First-principles data

Formula & Symmetry & Case & measured & Functional & Remark & Result \\
\hline
perovskite DyGaO3 & - & - & - & hybrid DFT (HSE06) & 4f levels left out & calculated band gap 5.83 eV \\
Gd2Mo3O12 & C2/c & - & - & Boltzmann equation in r2SCAN & - & coherence fraction κ_C/(κ_P + κ_C) at 300 K from r2SCAN BTE calculations 53.28 %; mean relative spectral width of the phonon modes at 300 K from Boltzmann transport theory at the r²SCAN level 7.19 % \\
CrIrO4 & I41md & - & - & DFT (r2SCAN) & - & formation enthalpy -1.57 eV/atom \\
Zr9C2N4 & P-3c1 & - & - & DFT (r2SCAN) & - & bulk elastic modulus 197 GPa \\
GeSiO4 & P3_121 & temperature: 300 & - & Boltzmann equation in r2SCAN & - & average lattice thermal conductivity at 300 K from the Boltzmann transport equation with r2SCAN 6.27 W/(m·K); smallest principal value of the lattice thermal conductivity tensor at 300 K calculated with the r²SCAN functional 4.78 W/(m·K); r2SCAN anisotropy ratio (max/min) of the lattice thermal conductivity κ_L at 300 K 1.93; mean relative phonon linewidth at 300 K (r2SCAN) 1.5 %; coherence fraction κ_C/(κ_P + κ_C) at 300 K from r2SCAN BTE calculations 5.83 % \\
Ag2HgSnTeSe3 & Cm & - & - & HSE06 with spin-orbit coupling & - & relative weight of the Rashba component in the HSE06 valence-band-edge spin texture 69 % \\
SrDy2O4 & Pnma & - & - & r2SCAN0 & 4f moments left out & net magnetic moment μ 0.00 Bohr magnetons per atom \\
Li2Tl2GeTe4 & Ibam & (110) face & - & DFT (r2SCAN) & - & surface energy 0.17 J m⁻² \\
MnCr2S4 & C2/m & - & MnCr2S4 (Fd-3m): net moment = 0.176 μB/atom (roughly, in a non-collinear structure of the Yafet–Kittel type, at 1.8 K, by SQUID magnetometry, on a single crystal) & DFT (r2SCAN) & - & net magnetic moment μ 0.00 Bohr magnetons per atom \\
AgIn2AsTe2 & I-4m2 & - & - & PBE0 & - & net magnetic moment μ 0.00 Bohr magnetons per atom \\
dolomite-type MgSn(BO3)2 & - & - & - & hybrid DFT (HSE06) & - & HSE06 lattice thermal conductivity along the most conductive direction at 300 K 15.93 W/(m·K) \\
LaFeRhSi2 & P4/nmm & - & - & DFT (r2SCAN) & - & G-modulus 76 GPa; modulus of elasticity in tension 187 GPa \\
LaAgIn5 & P4/mmm & (112) face & - & r2SCAN+rVV10 & - & E_vac − E_F 3.96 eV \\
NaPO3 & P2_1/c & - & - & hybrid DFT (HSE06) & - & calculated direct gap E_g^dir 7.27 eV \\
Ni5SbTe2 & I4/mmm & - & - & r2SCAN+rVV10 & - & net magnetic moment μ 0.00 Bohr magnetons per atom \\
Mg3OsO6 & R-3 & - & - & DFT (r2SCAN) & - & calculated band gap 0.00 eV \\
MgCdTe2 & I-42d & temperature: 600, bands: hse06, carriers: electrons, doping: 19 & - & strained cells' levels (r2SCAN, without spin-orbit coupling) & - & electron deformation potential 4.2 eV \\
La2Hf2O7 pyrochlore & - & - & - & DFT (r2SCAN) & - & κ_L along a at 300 K (BTE, r2SCAN) 2.92 W/(m·K); κ_ph(300 K) parallel to b from the Peierls–Boltzmann equation at the r²SCAN level 2.92 W/(m·K); lattice thermal conductivity along the c axis at 300 K (BTE, r2SCAN) 2.92 W/(m·K); phonon mean-free-path at a normalised accumulated thermal conductivity of 0.5 at 300 K (Peierls–Boltzmann equation, r²SCAN) 26.0 nm; direction-averaged phonon thermal conductivity of the isotopically pure crystal at 300 K from the Boltzmann transport equation with r2SCAN 2.92 W/(m·K); 4ph scattering rate Γ_4ph normalised by the total rate for heat-carrying modes at 300 K (BTE with r2SCAN force constants) 14.9 % \\
Ga8SbAs7 & F-43m & - & - & DFT (r2SCAN) & - & formation enthalpy -0.41 eV/atom \\
Li4Ni3Mn5O16 & P2/m & - & - & hybrid DFT (HSE06) & - & V/N 9.6 Å3/atom \\
Zr3Zn3C & Fd-3m & - & - & Meep, on r2SCAN & - & polarization extinction ratio (PER) of the wire grid at 365 nm 29.6 dB; WGP transmission T (λ = 365 nm) 65 % \\
Co5Rh & Cm & (201) face & - & DFT-PBEsol & - & surface energy 2.66 J m⁻² \\
chalcopyrite ZnSiAs2 & - & - & band gap = 1.7 eV & hybrid DFT (HSE06) & - & calculated band gap 1.74 eV \\
matlockite (PbClF) & P4/nmm & - & - & the Bethe-Salpeter equation for an X-ray absorption spectrum (on r2SCAN's bands) & - & Bethe–Salpeter F 1s photoabsorption cross section at the lowest-energy peak 2.33 Mb \\